Calculated properties

Co2Mo (#63) | r2SCAN meta-GGA | distance from molybdenum to the furthest atom in its first coordination sphere 2.598 Å
CrNi4 (I4/m), on the lattice of MoNi4 | r2SCAN meta-GGA | mean density of states in a window of roughly ±0.2 eV centred on EF 1.313 states/eV per atom
Hg2Li2Fr2TeSe3 (#5) | HSE06 hybrid DFT | theoretical Eg 1.54 eV
SnCaS2 (#129), P21/m starting geometry | SCAN0 | average volume per atom 24.2 Å3/atom
MgGeSb2O8 (#12) | MACE-MPA-0+D3(BJ) (machine-learned potential) | average volume per atom 12.4 Å3/atom
MnP-type NiSi (Pnma), -1% uniaxial strain along [100] | DFT (PBEsol) | average volume per atom 11.8 Å3/atom [experimental value: unstrained NiSi (Pnma): volume = 12.09 Å³/atom (diffraction)]
PbSn2Si (#122), ε_[110] = -1%, uniaxial | r2SCAN meta-GGA | average volume per atom 32.1 Å3/atom
LuSH (#187) | HSE06 hybrid DFT (remark: doubtful: it includes the strain energy of another functional's geometry) | heat of formation -1.64 eV/atom
CdZnSi2P3As (#1) | r2SCAN+D4 | mh* (harmonic average over directions) 0.296 m_0
Sc2CsRbS4 (#187) | DSH | theoretical Eg 3.53 eV
FeTaCSe2 (P3m1) | BEEF-vdW (remark: without LO-TO splitting) | maximum zone-center phonon frequency (no LO-TO splitting) 610 cm-1
AlB2N3 (#44) | DD-r2SCANH | theoretical Eg 5.21 eV
half-Heusler IrNbGe | DFT-LDA (remark: doubtful) | mh* (harmonic average over directions) 0.667 m_0
TaMoC2 (#194), in the MoVC2 lattice | DFT-LDA | mean density of states in a window of roughly ±0.2 eV centred on EF 0.434 states/eV per atom
Mg2CdSe2Te (Cmc21), -3% uniaxial strain along [100] | DFT (PBEsol) (remark: without LO-TO splitting) | maximum zone-center phonon frequency (no LO-TO splitting) 289 cm-1
L10 CuPd | AM05 | mean density of states in a window of roughly ±0.2 eV centred on EF 0.999 states/eV per atom | avg. Fermi velocity vF 2.995 10⁵ m/s